{"formula": "AcI2Br", "sg": "Cmcm", "xc": "HSE06", "calculated least direct gap [eV]": 3.80, "calculated band gap with spin-orbit coupling [eV]": 3.39, "calculated least direct gap with spin-orbit coupling [eV]": 3.59}
{"formula": "FrAsP2O8", "sg": "P-3", "xc": "HSE06", "calculated least direct gap [eV]": 5.56, "calculated band gap with spin-orbit coupling [eV]": 5.35, "calculated least direct gap with spin-orbit coupling [eV]": 5.52}
{"formula": "Ba2ScInSe5", "sg": "Cmc21", "xc": "r²SCAN+rVV10", "calculated least direct gap [eV]": 1.74}
{"formula": "pyrochlore La2Hf2O7", "sg": "Fd-3m", "xc": "GW (G0W0@r²SCAN)", "calculated least direct gap [eV]": 6.47, "quasiparticle weight at valence top": 0.78, "quasiparticle weight at conduction bottom": 0.83, "calculated band gap with spin-orbit coupling [eV]": 6.40, "calculated least direct gap with spin-orbit coupling [eV]": 6.40, "experiment": "La2Hf2O7 (pyrochlore, Fd-3m): optical gap = 5.55 eV (film, indirect, annealed at 950 C, transmittance Tauc plot)"}
{"formula": "C10H13Br2N", "sg": "Fdd2", "xc": "HSE06", "calculated least direct gap [eV]": 4.12, "calculated band gap with spin-orbit coupling [eV]": 4.10}
{"formula": "Bi2MgF12", "sg": "P-1", "xc": "HSE06", "calculated least direct gap [eV]": 4.59, "calculated band gap with spin-orbit coupling [eV]": 4.63, "calculated least direct gap with spin-orbit coupling [eV]": 4.63}
{"formula": "CaPtO3", "sg": "P6322", "xc": "HSE06", "calculated least direct gap [eV]": 4.06, "calculated band gap with spin-orbit coupling [eV]": 3.56, "calculated least direct gap with spin-orbit coupling [eV]": 3.80}
{"formula": "Cs2CuCmBr6", "sg": "Fm-3m", "xc": "HSE06", "calculated least direct gap [eV]": 4.05, "calculated band gap with spin-orbit coupling [eV]": 3.51}
{"formula": "Na3AlAs2", "sg": "Ibam", "xc": "HSE06", "calculated least direct gap [eV]": 1.75, "calculated band gap with spin-orbit coupling [eV]": 1.64}
{"formula": "YAB (YAl3(BO3)4)", "xc": "r2SCAN", "calculated least direct gap [eV]": 6.16, "experiment": "optical gap = 7.29 eV (vacuum-ultraviolet transmission cutoff)"}
{"formula": "KSrI2Br", "sg": "Cmcm", "xc": "HSE06", "calculated least direct gap [eV]": 4.91, "calculated band gap with spin-orbit coupling [eV]": 4.55, "calculated least direct gap with spin-orbit coupling [eV]": 4.68}
{"formula": "C20H22N4O6", "sg": "P-1", "xc": "HSE06", "calculated least direct gap [eV]": 3.36, "calculated band gap with spin-orbit coupling [eV]": 3.29}
{"formula": "Rb2BaNpO5", "sg": "Immm", "xc": "HSE06", "calculated least direct gap [eV]": 4.03}
{"formula": "Mo2Te3Se", "sg": "P3m1", "xc": "r²SCAN+rVV10", "calculated least direct gap [eV]": 0.85, "calculated band gap with spin-orbit coupling [eV]": 0.65}
{"formula": "CaLaV2O6", "sg": "Pm", "xc": "HSE06", "calculated least direct gap [eV]": 1.75}
{"formula": "MgZnTe2", "sg": "Cm", "xc": "HSE06", "calculated least direct gap [eV]": 2.53, "calculated band gap with spin-orbit coupling [eV]": 2.24, "calculated least direct gap with spin-orbit coupling [eV]": 2.24}
{"formula": "FrPbAs", "sg": "R3m", "xc": "r²SCAN+rVV10", "calculated least direct gap [eV]": 0.83, "calculated band gap with spin-orbit coupling [eV]": 0.36, "calculated least direct gap with spin-orbit coupling [eV]": 0.42}
{"formula": "Li3Cu3MnO8", "sg": "R-3m", "xc": "r²SCAN+U", "calculated least direct gap [eV]": 1.25}
{"formula": "defect chalcopyrite CdGa2Se4", "xc": "GW (G0W0@r²SCAN)", "calculated least direct gap [eV]": 2.80, "quasiparticle weight at valence top": 0.77, "quasiparticle weight at conduction bottom": 0.80, "calculated band gap with spin-orbit coupling [eV]": 2.67, "calculated least direct gap with spin-orbit coupling [eV]": 2.67, "experiment": "smallest direct gap = 2.43 eV (optical absorption), band gap = 2.43 eV (single crystal, photoelectric measurements)"}
{"formula": "SrNi2Sn2O7", "sg": "I4/mmm", "xc": "r²SCAN+U", "calculated least direct gap [eV]": 2.26, "calculated band gap with spin-orbit coupling [eV]": 2.26}
{"formula": "Al5C3N", "sg": "P63/mmc", "xc": "GW (G0W0@r²SCAN)", "calculated least direct gap [eV]": 3.40, "quasiparticle weight at valence top": 0.78, "quasiparticle weight at conduction bottom": 0.81}
{"formula": "Mg2TaMoO6", "sg": "R3", "xc": "HSE06", "calculated least direct gap [eV]": 3.15}
{"formula": "Ba2Be2PuO6", "sg": "R-3m", "xc": "HSE06", "calculated least direct gap [eV]": 3.10}
{"formula": "Cs2PuBr6", "sg": "Fm-3m", "xc": "HSE06", "calculated least direct gap [eV]": 2.39}
{"formula": "α-ADN ((NH4)(N3O4))", "xc": "HSE06", "calculated least direct gap [eV]": 4.25, "calculated band gap with spin-orbit coupling [eV]": 4.25}
{"formula": "CdCm6Si2S14", "sg": "P3", "xc": "r2SCAN", "calculated least direct gap [eV]": 2.35}
{"formula": "Li2BeI4", "sg": "I-42m", "xc": "HSE06", "calculated least direct gap [eV]": 5.30, "calculated band gap with spin-orbit coupling [eV]": 4.97, "calculated least direct gap with spin-orbit coupling [eV]": 4.97}
{"formula": "Ba2BiAt", "sg": "R-3m", "xc": "HSE06", "calculated least direct gap [eV]": 1.54, "calculated band gap with spin-orbit coupling [eV]": 0.90, "calculated least direct gap with spin-orbit coupling [eV]": 1.03}
{"formula": "Ba2Nd2Cu2Ti2O11", "sg": "P4/mmm", "xc": "HSE06", "remark": "4f levels left out", "calculated least direct gap [eV]": 3.35}
{"formula": "CsK2LiH4", "sg": "Cmcm", "xc": "r2SCAN", "calculated least direct gap [eV]": 3.81}
{"formula": "Ba4Rh3O10", "sg": "P2_1/c", "xc": "HSE06", "calculated least direct gap [eV]": 1.01}
{"formula": "Ba2CaCr2F14", "sg": "P2/c", "xc": "HSE06", "calculated least direct gap [eV]": 2.98}